| Formula | Symmetry | System | Theory | Remark | Result | expt. |
|---|---|---|---|---|---|---|
| Sr<sub>2</sub>ZrRuO<sub>6</sub> | I4/m, no. 87 | +3.6% biaxial strain in (001), no Poisson relaxation | r²SCAN | - | total magnetic moment per atom 0.20 μB/atom | - |
| PtCoCuAl | P4mm | - | PBE | - | mean atomic volume 13.0 A^3/atom | - |
| ordered PdGe<sub>0.25</sub>Si<sub>0.75</sub> | Cmc2<sub>1</sub>, no. 36 | - | PBE | - | E<sub>form</sub> -0.49 eV atom⁻¹ | - |
| Cs2AgInCl6 double perovskite | Fm-3m | +3% biaxial strain in the (001) plane | PBE | - | mean atomic volume 31.4 A^3/atom | unstrained Cs2AgInCl6 (Fm-3m): volume = 28.68 Å³/atom (213 K, diffraction) |
| zinc-blende AlN | - | - | LDA | - | calculated minimum vertical band gap 4.025 eV | AlN (F-43m): smallest direct gap = 5.93 eV (film, spectroscopic ellipsometry) |
| TaNbMo6 | P4/mmm | - | PBEsol | - | density of electronic states g(E) within roughly 0.2 eV on either side of the Fermi level 0.756 states/eV per atom | - |
| ordered Hf<sub>0.5</sub>Zr<sub>0.5</sub>O<sub>2</sub> | I-4m2, no. 119 | - | WC | - | mean atomic volume 14.1 A^3/atom | - |
| NbSi<sub>2</sub>C<sub>3</sub> | I-4m2, no. 119 | - | PET-OMat-S (machine-learned potential) | without LO-TO splitting | top zone-centre optical mode 765 cm-1 | - |
| FeCrB<sub>7</sub>C | Pm, no. 6 | - | LDA | doubtful: it includes the strain energy of another functional's geometry | E<sub>form</sub> -0.13 eV atom⁻¹ | - |
| Mg<sub>10</sub>GeBi | C2, no. 5 | at 4.5 GPa | PBEsol | - | density of electronic states g(E) within roughly 0.4 eV on either side of the Fermi level 0.413 states/eV per atom | - |
| PdCu<sub>2</sub>AuSn<sub>2</sub> | I4mm, no. 107 | - | PET-OMat-S (machine-learned potential) | - | E<sub>form</sub> -0.18 eV atom⁻¹ | - |
| BiSbS<sub>3</sub> | - | free-standing 2D crystal | HSE06@PBE | - | conduction band minimum below the vacuum level 4.11 eV | - |